First-principles data

corundum V2O3 [R-3c, No. 167], (0001) surface, film 9.5 angstroms in thickness / rev-vdW-DF2+U (remark: doubtful) / work function 3.10 eV; vs observed: V2O3 (R-3c): work function 4.9 eV (photoemission spectroscopy)
In2AsSb [Pmn21, No. 31], (100) surface, film 9.1 angstroms in thickness / HSEsol / theoretical smallest direct gap 1.271 eV; vs observed: InAs0.50Sb0.50 (alloy, zinc blende, F-43m): band gap 0.11 eV (film, 5 K, magneto-infrared transmission)
LiFe6Ge4 [R-3m, No. 166], (0001) surface, film 12.8 angstroms in thickness / DFT-LDA / density of states within about 0.2 eV of the Fermi level 0.778 states/eV per atom / spin polarisation near the Fermi level -58.14 % / largest spin moment on one atom 1.850 μB
Cs4PBr [R-3m] / GGA-PBE / volume 54.3 Å³ per atom
TiHfCN [R3m, No. 160], Pb atom occupying a Hf lattice site (Pb_Hf), on 1 of 7 sublattice sites / PET-MAD-S 1.6 (machine-learned potential) / substitution energy 7.80 eV
As2SSe2 [Cm, No. 8] / PBE+D3(BJ) / volume 22.2 Å³ per atom
ZrTiO4 [I41/amd] / revPBE (remark: doubtful: it includes the strain energy of another functional's geometry) / formation energy -3.00 eV per atom; vs observed: ZrTiO4 (alloy, Pbcn): formation enthalpy -2024 kJ/mol (298 K, oxide-melt solution calorimetry)
NbCl4 [C2/m, No. 12] / MACE-MPA-0+D3(BJ) (machine-learned potential) / formation energy -1.47 eV per atom; vs observed: formation enthalpy -694.5 kJ/mol (298 K)
GaScAl2O6 [P21/c, No. 14] / GGA-PBE / hole mass (harmonic mean over directions) 1.341 m_e / shear modulus (Hill average) 41.70 GPa / Young's modulus (Hill average) 115.4 GPa / highest zone-centre vibration of the computed cell 771.1 cm⁻¹
GeSe2 [Fdd2, No. 43] / HSE / theoretical smallest direct gap 2.586 eV; vs observed: GeSe2 (P21/c): band gap 2.5 eV (crystalline)
orthorhombic WTe2, 2D slab, 2-layer-thick film / DFT-LDA / density of states within about 0.2 eV of the Fermi level 0.182 states/eV per atom
Hg2STe [R3m] / GGA-PBE (remark: doubtful: it includes the strain energy of another functional's geometry) / formation energy -0.09 eV per atom